Computed values

* C22H12N2O2S (space group P-1), 4 GPa: rVV10 V/N 8 Å3/atom [measured: C22H12N2O2S (P-1) at ambient pressure: volume = 10.21 Å³/atom (173 K, diffraction)]
* RhSi2 (space group Fm-3m): PET-MAD-S 1.6 (machine-learned potential) Voigt–Reuss–Hill shear modulus 5.21 GPa, aggregate Young's modulus Y (VRH) 15.45 GPa, C11 158.3 GPa, C12 157.1 GPa, C44 14.39 GPa, Poisson's ratio from the Hill-averaged bulk and shear moduli 0.484